AuSb2GaTe5 (P3m1) by DFT-LDA => theoretical energy band gap 0.00 eV
ordered TiTa0.5Nb0.5Ru2 (P4/mmm), uniaxially strained by +2% along [110] by r2SCAN+rVV10 => theoretical energy band gap 0.00 eV
Na3NbSe4 (I-43m) by HSE06@PBE => theoretical energy band gap 2.27 eV
SrZn2N2 (P2/m), uniaxially strained by -1.6% along [100] by rev-vdW-DF2 => theoretical energy band gap 0.00 eV [experiment: unstrained SrZn2N2 (P-3m1): band gap = 1.6 eV (powder)]